| Crystal | Symmetry | Case | Theory | Remark | Result | measured |
|---|---|---|---|---|---|---|
| zinc-blende SiGe | F-43m | Au substituting for Si, 6.25% Au | HSE06 hybrid DFT | doubtful: a hybrid seldom loses a moment, so this one has probably kept a false state from its start | calculated max. energy gap near EF 0.320 eV; calculated HOMO-LUMO gap 0.000 eV; net spin magnetic moment per cell 0.000 μ_B; maximum site-projected spin moment 0.000 μ_B | Si0.5Ge0.5 (alloy, amorphous): optical gap 1.43 eV (film, hydrogenated a-Si,Ge:H, about 50 at.% Ge, magnetron sputtered, Tauc plot) |
| monoclinic Ba4As2ClI | #10 | neutral vacancy on the chlorine sublattice, 32-atom cell, from the pure elements | DFT-LDA | doubtful: it includes the strain energy of another functional's geometry | defect formation enthalpy ΔHf 5.4 eV | - |
| HfZr3Al2C2 | P3m1 | neutral Al interstitial, 32-atom cell, from the pure elements | DFT-LDA | doubtful: it includes the strain energy of another functional's geometry | defect formation enthalpy ΔHf -1.2 eV | - |
| Ca5Mg4Al | P4/mmm | neutral Al vacancy, 40-atom cell | r2SCAN meta-GGA | - | average outward displacement of the defect's nearest neighbors -0.015 Å; largest atomic shift in the host crystal 0.152 Å | - |
| orthorhombic Ta4NbW3Ir2 | #38 | - | HSE06 hybrid DFT | - | E_form -0.3 eV atom⁻¹ | - |
| rhombohedral In5P4As (11-20) surface | #166 | 3.9 Å film | r2SCAN meta-GGA | - | density of states within about 0.2 eV of the Fermi energy 0.186 states/eV per atom | - |
| CuBiO3 | P21/c | (001) surface, 16.7 Å film | MACE-MPA-0 (machine-learned potential) | - | surface formation energy 0.3 J/m² | - |
| tetragonal TmPd2Si2 (100) surface | #139 | 6.1 Å film | DFT (PBEsol) | - | average nearest-neighbor distance 2.512 Å; height difference between the highest and lowest nuclei in the film 4.308 Å; closest atom–atom distance 2.339 Å | - |
| tetragonal Ti3Rh2Au | #123 | niobium on the titanium site (next to 8 Rh and 4 Ti), 1 in 12 | DFT (PBEsol) | - | density of states within about 0.4 eV of the Fermi energy 1.154 states/eV per atom; maximum site-projected spin moment 0.000 μ_B; spin polarisation of the electronic states near the Fermi level 4.37 % | - |
| Sc3Se | Pnma | La substituting for Sc (14-fold site), 1 in 24 | r2SCAN meta-GGA | - | a-axis length 6.655 Å; b lattice parameter 8.805 Å; unit-cell edge length c 6.036 Å; doped-site bond distance d_avg, averaged over the 2 nearest neighbours 2.965 Å; relative change in volume per atom 1.437 % | - |
| tetragonal YGe (001) surface | #141 | 10.6 Å film | DFT (PBEsol) | - | calculated bandgap 0.0 eV | bulk YGe (Cmcm): band gap 0 eV (metallic, no gap) |
| tetragonal RuCu4Al10 | #139 | neutral carbon in an interstitial position, 30-atom cell, from the pure elements | DFT (PBEsol) | doubtful: a reported test of magnetic order or of stability may not show what is said of it | defect formation enthalpy ΔHf 1.4 eV | - |
| trigonal Au5CuSn6 (10-10) surface | #162 | 6.4 Å film | SevenNet-0 (machine-learned potential) | - | surface formation energy 0.4 J/m² | - |
| tetragonal YCu2BiO2Se2 | #99 | bromine on the selenium site (site 1 of 2), 1 in 8 | r2SCAN meta-GGA | - | calculated max. energy gap near EF 0.829 eV; calculated HOMO-LUMO gap 0.000 eV | - |
| hexagonal TiGe2 | #180 | - | rVV10 | doubtful: it includes the strain energy of another functional's geometry | E_form -0.3 eV atom⁻¹ | - |
| tetragonal BaMg8Al4 | #139 | - | r²SCAN+SOC | - | density of states within about 0.4 eV of the Fermi energy 0.361 states/eV per atom | - |
| monoclinic NiWO4 | #13 | arsenic on the tungsten site, 12.5% As | DFT (PBEsol) | not the ground state | net spin magnetic moment per cell 15.06 μ_B; maximum site-projected spin moment 1.483 μ_B | - |
| cubic TaRuFeAl | #216 | - | HISS | - | calculated bandgap 1.6 eV | - |
| rhombohedral Sr2Rh3Sn | #166 | bismuth on the tin site, 1 in 4 | r2SCAN meta-GGA | - | substitution energy E_sub 0.5 eV | - |
| monoclinic Ga2TaNbO8 | #3 | - | HSE06 hybrid DFT | - | mass per unit volume 7.069 g/cm^3; average nearest-neighbor distance 1.921 Å; mean interatomic distance between tantalum and its 6 nearest neighbouring atoms 1.994 Å; mean interatomic distance between niobium and its 6 nearest neighbouring atoms 1.994 Å | - |
| NiCu3Ag3Zn | Amm2 | - | r2SCAN meta-GGA | - | V/N 14 Å^3/atom | - |
| tetragonal Cs2UO4 (100) surface | #139 | 6.6 Å film | PBEsol+U | - | ionisation energy 3.3 eV | - |
| rhombohedral BaSr2Cu | #160 | neutral vacancy on the strontium sublattice (site 2 of 2), 28-atom cell | DFT (PBEsol) | - | density of states within about 0.4 eV of the Fermi energy 1.048 states/eV per atom | - |
| SrS2 | C2/c | (010) surface, 9.0 Å film | r2SCAN meta-GGA | - | calculated bandgap 1.8 eV | SrS2 (C2/c): band gap 2.47 eV (nanostructure, diffuse reflectance) |